{"compound": "vacancy-ordered double perovskite Rb₂TiI₆", "method": "r²SCAN+rVV10", "formation enthalpy [eV per atom]": -1.26}
{"compound": "KTcCuH₉", "space_group": "No. 38", "method": "PBE", "formation enthalpy [eV per atom]": -0.09}
{"compound": "Mg₂NbN₃", "space_group": "No. 15", "method": "HSE06", "formation enthalpy [eV per atom]": -1.10}
{"compound": "LiMgAgC4", "space_group": "Cm", "method": "r2SCAN", "formation enthalpy [eV per atom]": 0.36}
{"compound": "ullmannite-type BiIrS", "method": "r²SCAN+D4", "formation enthalpy [eV per atom]": -0.37}
{"compound": "Sr₄CoRe₂O₁₂", "space_group": "No. 166", "method": "r²SCAN+U", "formation enthalpy [eV per atom]": -2.55}
{"compound": "V(OH)Cl·2H2O", "space_group": "Cm", "method": "r²SCAN+rVV10", "formation enthalpy [eV per atom]": -1.26}
{"compound": "AgBrCl₄", "space_group": "No. 49", "method": "PBE", "formation enthalpy [eV per atom]": -0.18}
{"compound": "OsIrB2", "space_group": "Pmm2", "method": "r2SCAN", "formation enthalpy [eV per atom]": -0.22}
{"compound": "LuCoC2", "space_group": "Amm2", "method": "PBE", "formation enthalpy [eV per atom]": -0.33}
{"compound": "LaTc₃Si₂", "space_group": "No. 191", "method": "r2SCAN", "formation enthalpy [eV per atom]": -0.39}
{"compound": "Rb₂CuF₄", "space_group": "No. 14", "method": "r²SCAN+rVV10", "formation enthalpy [eV per atom]": -2.52}
{"compound": "Th(PO₄)Cl", "space_group": "No. 14", "method": "r²SCAN+rVV10", "formation enthalpy [eV per atom]": -3.14}
{"compound": "CuNb₃Se₆", "space_group": "No. 182", "method": "r²SCAN+rVV10", "formation enthalpy [eV per atom]": -0.91}
{"compound": "GdC₃", "space_group": "No. 71", "method": "r2SCAN", "formation enthalpy [eV per atom]": -0.11}
{"compound": "Hf₄Os₃Ir", "space_group": "No. 229", "method": "r2SCAN", "formation enthalpy [eV per atom]": -0.80}
{"compound": "Tl₆VI₈", "space_group": "No. 139", "method": "r²SCAN+U+rVV10", "formation enthalpy [eV per atom]": -0.62}
{"compound": "CaPt₂O₄", "space_group": "No. 131", "method": "r2SCAN", "formation enthalpy [eV per atom]": -1.33}
{"compound": "OsHg", "space_group": "No. 123", "method": "r2SCAN", "formation enthalpy [eV per atom]": 1.15}
{"compound": "Mo₂NiOsP₂", "space_group": "No. 189", "method": "r2SCAN", "formation enthalpy [eV per atom]": -0.46}
{"compound": "LuCrO₃ (lutetium chromite)", "space_group": "No. 148", "method": "r²SCAN+U", "formation enthalpy [eV per atom]": -3.08}
{"compound": "USb (uranium monoantimonide)", "space_group": "No. 166", "method": "PBE", "formation enthalpy [eV per atom]": -0.20, "measured": "USb (Fm-3m): formation enthalpy -0.7155 eV/atom (298.15 K, National Bureau of Standards selected thermochemical value)"}
{"compound": "LiHgVO₄", "space_group": "No. 1", "method": "r2SCAN", "formation enthalpy [eV per atom]": -1.92}
{"compound": "Ta₃Al₂", "space_group": "No. 127", "system": "no spin", "method": "PBE", "formation enthalpy [eV per atom]": -0.22}
{"compound": "CaAl₂SiO₆", "space_group": "No. 2", "method": "r2SCAN", "formation enthalpy [eV per atom]": -3.29, "measured": "CaAl2SiO6 (Ca-Al pyroxene, C2/c): formation enthalpy -3306.3 kJ/mol, or -3.4268 eV/atom (298.15 K)"}
{"compound": "SrCrHO2", "space_group": "C2221", "method": "PBE", "formation enthalpy [eV per atom]": -1.81}
{"compound": "LiFe₂AsO₆", "space_group": "No. 146", "method": "r²SCAN+U", "formation enthalpy [eV per atom]": -1.71}
{"compound": "Mg2VNi3Sb3", "space_group": "Imm2", "method": "PBE", "formation enthalpy [eV per atom]": -0.37}
{"compound": "Cr₂TaWO₈", "space_group": "No. 3", "method": "PBEsol", "formation enthalpy [eV per atom]": -2.26}
{"compound": "B₂H₆ (diboron hexahydride)", "space_group": "No. 14", "method": "r²SCAN+rVV10", "formation enthalpy [eV per atom]": -0.04}
{"compound": "SbSBr (antimony sulfide bromide)", "space_group": "No. 59", "method": "r²SCAN+D4", "formation enthalpy [eV per atom]": -0.41}
{"compound": "BaAl2GeSe6", "space_group": "P1", "method": "HSEsol", "formation enthalpy [eV per atom]": -1.12}